Measurements on CsPbF3 (Pm-3m) find a volume of 22.12 Å³/atom (diffraction). According to PBE+D3(BJ), cubic CsPbF3 (Pm-3m) has a V/N of 23 Å³ per atom. At the PET-OMat-S (machine-learned potential) level, Na3AuBr4 (I4/mmm, tetragonal) shows a V/N of 27 Å³ per atom. Measurements on unstrained Ga2O3 (C2/m) find a volume of 10.44 Å³/atom (273 K, diffraction). According to GFN1-xTB (tight binding), Ga2O3 (R-3) (+2.4% uniaxial strain along [0001]) has a V/N of 11 Å³ per atom. According to SevenNet-l3i5+D3(BJ) (machine-learned potential), Ba3B2As4 (P2_12_12_1, orthorhombic) ((010)-plane biaxial strain: -2%) has a V/N of 30 Å³ per atom. According to Stillinger-Weber (force field), Cd2SeTe (R3m) (-3% biaxial strain in the (0001) plane) has a V/N of 29 Å³ per atom. At the PET-OMat-S (machine-learned potential) level, InVO3 (R3c, rhombohedral) (uniaxially strained by -1.2% along [0001]) shows a V/N of 12 Å³ per atom. At the DFT (PBEsol) level, ordered Sc0.5Ga0.5N (P3m1, trigonal) ((11-20)-plane biaxial strain: +4.5%) shows a V/N of 14 Å³ per atom. At the DFT (PBEsol) level, RbBr2Cl (P4/mmm) shows a V/N of 42 Å³ per atom. According to DFT (PBE), NaLiNi4O6 (P-3m1, trigonal) has a V/N of 9 Å³ per atom. According to PET-OMat-S (machine-learned potential), TaVC (P3m1, trigonal) has a V/N of 12 Å³ per atom. According to PET-OMAD-S (machine-learned potential), CdSbSnBr (Pmmn) has a V/N of 27 Å³ per atom. At the DFT (r2SCAN) level, Pb3HgTaP4 (P-43m) (at 8 GPa) shows a V/N of 26 Å³ per atom. At the PET-OMAD-S (machine-learned potential) level, Pb2ZrTiO6 (I4mm, tetragonal) shows a V/N of 13 Å³ per atom. At the DFT (PBE) level, In6AlP3Sb4 (R3m, rhombohedral) (under an applied pressure of 1.5 GPa) shows a V/N of 30 Å³ per atom. According to DFT (PBEsol), Au6SnGe (Pmm2) (-2.4% biaxial strain in the (001) plane) has a V/N of 18 Å³ per atom. At the DFT (r2SCAN) level, Ba2TiVO6 (P4/mmm, tetragonal) (uniaxially strained by +3% along [001]) shows a V/N of 13 Å³ per atom.